At the PW91 level, MoPt (P-3m1) (on the lattice of MoRu) shows a theoretical band-gap energy of 0.00 eV.
At the rev-vdW-DF2 level, GeInSbTe$_{4}$ (R3m, no. 160) shows a theoretical band-gap energy of 0.00 eV.
According to GW (G₀W₀@PBE), Al$_{3}$PAsSb (P3m1, no. 156) (uniaxial strain ∥ [11$\bar{2}$0]: +1%) has a theoretical band-gap energy of 1.04 eV.
At the PBE0@PBE level, cubic SrHfO3 (Pm-3m) shows a theoretical band-gap energy of 6.28 eV. Experiment gives it a band gap of 6.1 eV (cubic perovskite).
According to revPBE, Pb2InNbO6 (Amm2) has a theoretical band-gap energy of 2.76 eV.
According to PBE+D3(BJ), SbVTe$_{4}$ (Pmn2$_{1}$, no. 31) (-1% isotropic strain within the (001) plane) has a theoretical band-gap energy of 0.00 eV.
According to PBE0, ordered InTe$_{0.25}$Se$_{0.375}$S$_{0.375}$ (P3m1, no. 156) has a theoretical band-gap energy of 1.50 eV.
According to HSE06, ordered Mg$_{0.5}$Zn$_{0.5}$O (P3m1, no. 156) (ordered P3m1 structure with 33% unlike-atom pairs) has a theoretical band-gap energy of 3.40 eV. Experiment gives Mg0.5Zn0.5O (alloy) a band gap of 4.5 eV (film).
At the PBE+D3 level, BiSb (P2$_{1}$/m, no. 11) (uniaxial strain ∥ [001]: -3%) shows a theoretical band-gap energy of 0.00 eV.
According to HSE06, a sheet of H2MnO2 (-1% biaxial strain in its plane) has a theoretical band-gap energy of 1.74 eV.
According to GW (G₀W₀@PBE), O1-NiO2 (P-3m1) (-1% biaxial strain in the (0001) plane) has a theoretical band-gap energy of 1.58 eV.
At the HSE06 level, a nanosheet of CaCl$_{2}$ (strained +2.4% along both in-plane axes) shows a theoretical band-gap energy of 7.19 eV.
At the GW (G₀W₀@PBE) level, zinc-blende BP (F-43m) (-1.5% biaxial strain in the (001) plane) shows a theoretical band-gap energy of 1.70 eV. When unstrained BP (F-43m) is measured, the band gap is 2.0 eV (300 K).
At the PBE0@PBE level, BaCdAsF (P4/nmm) shows a theoretical band-gap energy of 2.30 eV.
At the GW (G₀W₀@PBE) level, Li$_{2}$SiO$_{3}$ (Cmc2$_{1}$, no. 36) shows a theoretical band-gap energy of 8.23 eV.
According to PBE0@PBE, NaSbF$_{6}$ (Fm$\bar{3}$m, no. 225) (uniaxial strain ∥ [110]: +1.6%, transverse dimensions constant) has a theoretical band-gap energy of 8.19 eV.
According to HSE06@PBE, δ-HAlO$_{2}$ (Pmn2$_{1}$, no. 31) has a theoretical band-gap energy of 7.52 eV.
According to LDA, CoP$_{3}$ skutterudite (+1.5% isotropic strain within the (111) plane) has a theoretical band-gap energy of 0.00 eV. When unstrained CoP3 (skutterudite, Im-3) is measured, the band gap is 0.43 eV (298 K).
According to GFN1-xTB (tight binding), AlB$_{5}$N$_{3}$As$_{3}$ (Cm, no. 8) has a theoretical band-gap energy of 0.21 eV.
According to GW (G₀W₀@PBE), cuprite Cu$_{2}$O has a theoretical band-gap energy of 0.93 eV. Experimentally, Cu2O (Pn-3m) has a band gap of 2.2 eV (direct).
According to r2SCAN, ordered Cd$_{0.4}$Zn$_{0.6}$Se$_{0.4}$Te$_{0.6}$ (R3m, no. 160) has a theoretical band-gap energy of 0.65 eV.
At the PBE0@PBE level, ordered CsPbCl$_{0.5}$Br$_{2.5}$ (Fmm2, no. 42) (-0.8% isotropic strain within the (010) plane) shows a theoretical band-gap energy of 2.98 eV.
At the HSEsol level, SnO$_{2}$ (P6$_{2}$22, no. 180) shows a theoretical band-gap energy of 3.61 eV. Measurements on SnO2 (tetragonal) find a band gap of 3.6 eV (bulk value).
According to PBE, CoZnTe2 (R3m) has a theoretical band-gap energy of 0.00 eV.
At the PBE level, Mo shows a theoretical band-gap energy of 0.00 eV. As measured, Mo (Im-3m) has a band gap of 0 eV (a metal, no gap).
According to GW (G₀W₀@PBE), Al$_{5}$YN$_{6}$ (P$\bar{3}$m1, no. 164) (keeping the YGa$_{5}$N$_{6}$ lattice) has a theoretical band-gap energy of 1.52 eV.
According to GLLB-SC, alpha-SnCsBr$_{3}$ (uniaxial strain ∥ [110]: -2%) has a theoretical band-gap energy of 1.34 eV.
At the PBEsol+D3(BJ) level, ZnSe shows a theoretical band-gap energy of 1.48 eV. As measured, it has a band gap of 2.7 eV (bulk).
According to PBE+D3(BJ), SiC (P3m1, no. 156) has a theoretical band-gap energy of 1.76 eV. Experiment gives SiC (4H, P63mc) a band gap of 3.23 eV (approximate).
According to PBE, Ti$_{2}$PdRuGe$_{4}$ (Pm, no. 6) has a theoretical band-gap energy of 0.00 eV.
According to PBEsol, Hf$_{2}$ScKO$_{6}$ (I$\bar{4}$2m, no. 121) has a theoretical band-gap energy of 3.24 eV.
At the GW (G₀W₀@PBE) level, wurtzite SiGe (P63mc) (-1.5% uniaxial strain along [1-100]) shows a theoretical band-gap energy of 0.62 eV. Measurements on Si0.5Ge0.5 (alloy, amorphous) find an optical gap of 1.45 eV (film, hydrogenated a-Si,Ge:H, about 50 at.% Ge, glow discharge, Tauc plot).